r²SCAN predicts that cubic perovskite lanthanum scandium oxide (Pm3̄m, #221) has a theoretical direct band gap of 3.273 eV. In experiments on LaScO3 (Pnma), the band gap is 6.0 eV (onset of optical conductivity).
PET-OMat-S (machine-learned potential) predicts that ordered Hg₀.₆₂₅Zn₀.₃₇₅S₀.₁₂₅Se₀.₈₇₅ (R3m, #160) has an E_f of -0.35 eV per atom.
GFN1-xTB (tight binding) gives germanium-III a volume per atom of 22.4 Å³/atom. Experimentally, it has a volume of 20.45 Å³/atom (diffraction).
PBEsol predicts that Be₁₂Co (I4/mmm, #139) ((001) biaxial strain, ε = -1%) has a strain along the (001) plane normal of 0.183 %.
PBE gives ordered Cd₀.₅Hg₀.₅S (P3m1, #156) (remark: without LO-TO splitting) a highest Γ-point phonon frequency of 273 cm⁻¹.
r²SCAN predicts that Hg2ZnS3 (I-4m2) has a theoretical E_gap of 0.46 eV.
MACE-MPA-0 (machine-learned potential) gives ordered AlP₀.₈₇₅As₀.₁₂₅ (Pmm2, #25) (-1% uniaxial strain parallel to [010]) an energy difference ΔE with respect to the unstrained lattice of 0.762 meV atom⁻¹ and a σ_uniaxial (tensile > 0) of -1.181 GPa.
PBE+D3(BJ) gives ZrNI (zirconium nitride iodide) (R3̄m, #166) ((0001) biaxial strain, ε = -1.5%) an a-axis length of 3.651 Å, a c-axis length of 31.46 Å, a ρ of 6.367 g/cm^3, a mean NN distance of 2.452 Å, a shortest N–X distance (X in the first shell) of 2.148 Å and a distance from N to its farthest first-shell neighbor of 2.176 Å. Measurements on unstrained ZrNI (FeOCl type, Pmmn) find a density of 5.31 g/cm³ (X-ray density, X-ray powder diffraction). Measurements on unstrained ZrNI (R-3m) find a = 3.718, c = 31.381 Å (single crystal, single-crystal X-ray diffraction).
PBEsol predicts that LaBi₂FeO₆ (R3, #146) has an E_f of -1.75 eV per atom.
PBEsol gives Cu3Au-type MnPt₃ (under 6 GPa) a volume per atom of 14.2 Å³/atom. In the lab, MnPt3 (Pm-3m) at ambient pressure shows a volume of 14.83 Å³/atom (diffraction).
PBE+D3(BJ) gives GeSi2O6 (C222) a theoretical E_gap of 4.51 eV.
PET-MAD-S 1.6 (machine-learned potential) predicts that In₄Ga₂P₃Sb₃ (P3m1, #156) has an E_f of -0.21 eV per atom.
r²SCAN gives Hf₄Ni₇Ge₆ (Im3̄m, #229) (+1.6% uniaxial strain parallel to [001]) a volume per atom of 14.2 Å³/atom.
PBE predicts that ScTaO₄ (scandium orthotantalate) (P4̄m2, #115) has a hole effective mass (harmonic mean over directions) of 1.305 m_0.
LDA predicts that rhombohedral perovskite lanthanum aluminium oxide ((112̄0) biaxial strain, ε = +2%) has a static ε_r of 28.0. Measurements on unstrained LaAlO3 (perovskite, R-3c) find a static permittivity of 24 (300 K, length-dependent impedance measurement).
r²SCAN gives ordered GeZr₀.₅Ti₀.₅O₄ (P2, #3) ((001) biaxial strain, ε = +0.75%) an energy difference ΔE with respect to the unstrained lattice of 1.033 meV atom⁻¹ and an average in-plane normal stress (+ tensile, − compressive) of 2.096 GPa.
LDA gives ordered Zr₀.₅Ti₀.₅O₂ (Pc, #7) a shortest Zr–X distance (X in the first shell) of 2.041 Å and a distance from Zr to its farthest first-shell neighbor of 2.222 Å.
PBE gives ordered Ge₀.₅Si₀.₅O₂ (C2, #5) a shortest Si–X distance (X in the first shell) of 1.645 Å and a distance from Si to its farthest first-shell neighbor of 1.648 Å.
PET-OMat-S (machine-learned potential) predicts that BaNaAgSnSe4 (C2) (at 1 GPa) has a volume per atom of 29.1 Å³/atom.
PBE predicts that 3R-CaSi2 (R-3m) (-1.2% biaxial strain in the (0001) plane) (remark: without LO-TO splitting) has a highest Γ-point phonon frequency of 423 cm⁻¹. Experiment gives unstrained CaSi2 (layered Zintl phase, R-3m) a highest zone-centre phonon of 415 cm⁻¹ (powder, Raman spectroscopy).
PBE predicts that TaNb₅CN₅ (P3m1, #156) (remark: doubtful: it includes the strain energy of another functional's geometry) has an E_f of -0.98 eV per atom.
PET-OMAD-S (machine-learned potential) gives a sheet of InI (remark: without LO-TO splitting) a highest Γ-point phonon frequency of 101 cm⁻¹.
LDA gives TaNbVN₃ (P6̄m2, #187) (P6̄m2 configuration, 14% heteroatomic pairs) a density of electronic states g(E) within roughly 0.4 eV on either side of the Fermi level of 0.146 states/eV per atom and an energy relative to the ordered P3m1 structure of -0.438 meV atom⁻¹.
PBE predicts that Zr₄Mn₂C (Fd3̄m, #227) has a largest on-site spin moment of 2.380 μ_B.